DFT results

According to DFT-HSE06, CaHf4N6 (space group Cmcm) has a theoretical VBM–CBM gap of 1.6 eV.
According to DFT-r2SCAN, rhombohedral RhV₈ (space group R-3) has a formation energy from the elements of -0.2 eV per atom.
At the r²SCAN+rVV10 level, Y3BCl3 (space group I4132) shows an atomic volume of 23 A^3/atom.
According to r²SCAN+rVV10, Ag2CdSnTe3S (space group Cm) has a theoretical Kane parameter E_p for the transition across the lowest direct bandgap of 1.54 eV.
According to anisotropic Eliashberg theory in r²SCAN, BaRh2Zn3 (space group P6/mmm) (spin-orbit: if heavy) has an anisotropic Migdal–Eliashberg critical temperature T_c (r²SCAN, SOC-corrected where applicable) of 0.0 K.
According to DFT-r2SCAN, tetragonal BGe₂V₅ (space group I4/mcm) has a site magnetic moment (max.) of 0.38 μ_B, a magnetic polarization J of 0.00 T, a magnitude of the spin polarization at the Fermi level of 0.00 % and an energy advantage of parallel spin alignment over the best alternative arrangement of -6 meV per magnetic atom.
At the DFT-r2SCAN level, a tetragonal Ag₂BInSe₄(100) slab (space group I-4) shows a surface energy γ of 0.5 J m⁻².
According to DFT-r2SCAN, hexagonal Ba₅Sb₃ (space group P6₃/mcm) has a formation energy from the elements of -1.3 eV per atom.
According to DFT-r2SCAN, Sc5GeSe5 (space group C2/m) has a width of the transparency window above the lowest plasmon of 0.16 eV, a width of the photon-energy interval showing hyperbolic behaviour of 0.00 eV, a chroma C* of 2, a lightness index L* of 63, a color coordinate a* of 0.00 and a CIELAB yellow-blue coordinate b* of -2.
According to DFT-r2SCAN, Na2BeSiO4 (space group P21/c) has a shear modulus of 56 GPa and a Young's modulus of elasticity of 140 GPa.
At the r²SCAN, from the optical spectrum level, cubic HfMoTc₂ (space group Fm-3m) shows a plasma frequency of the Drude term of 3.86 eV.
At the DFT-r2SCAN level, monoclinic AlNi₂P (space group P2₁/c) shows an atomic volume of 12 A^3/atom.
At the DFT-r2SCAN level, a cubic Ba₆NiSr₂(111) slab (space group Fm-3m) shows a surface energy γ of 0.3 J m⁻².
According to Boltzmann equation in r²SCAN, Mg3IrO6 (space group R-3) (remark: without scattering by spins) has a r2SCAN Boltzmann-transport lattice thermal conductivity anisotropy (highest/lowest direction) at room temperature of 1.09, a lowest directional κ_L at room temperature (r2SCAN, phonon BTE) of 5.12 W/m·K, a r2SCAN BTE lattice thermal conductivity at room temperature, averaged over x, y and z of 5.42 W/m·K and a r2SCAN orientationally averaged lattice thermal conductivity κ_lat for 20 nm grains at room temperature of 2.53 W/m·K.
When Pt3Te4 (R-3m) is measured, the volume is 23.21 Å³/atom (diffraction). According to rev-vdW-DF2, mitrofanovite Pt3Te4 (space group R-3m) has an atomic volume of 24 A^3/atom.
At the DFT-r2SCAN level, Ti2Pt (space group Fd-3m) shows a r2SCAN full-QHA average linear CTE at room temperature of 6.8 ppm/K, a proportion of the positive part of the thermal expansion coefficient α at room temperature cancelled by phonons with Grüneisen parameter γ < 0, from the r2SCAN functional of 0.00 % and a mean linear CTE mismatch with 21 × 10⁻⁶/K at room temperature (r2SCAN) of 14.4 ppm/K.
According to DFT-PBEsol, Ba2PtAl (space group R3m) has an atomic volume of 37 A^3/atom.
According to r²SCAN+rVV10, a bixbyite lanthanum oxide(110) slab has a surface energy γ of 1.1 J m⁻².
At the DFT-r2SCAN level, an orthorhombic HfIrTi(121) slab (space group Imma) shows a surface energy γ of 2.4 J m⁻².
At the DFT-r2SCAN level, a tetragonal P₂Rh₂Sr(001) slab (space group I4/mmm) shows a surface energy γ of 0.8 J m⁻².
According to DFT-HSE06, orthorhombic GeO₅Sb₂ (space group Pnma) has a theoretical VBM–CBM gap of 2.6 eV.
According to at 0 K, r²SCAN, tetragonal AlCu₂InS₄ (space group I-4) has a largest clamped electro-optic coefficient of 1.80 pm/V, a maximum ratio of clamped n³r to the dielectric constant in the field direction of 3.51 pm/V and a clamped n³r along the optimal direction of 32.7 pm/V.
According to DFT-r2SCAN, rhombohedral AsAu₄Cd₁₀ (space group R-3m) has an atomic volume of 23 A^3/atom.
At the vdW-DF3-opt2 level, Sr4N2Cl5 (space group Immm) shows an atomic volume of 24 A^3/atom.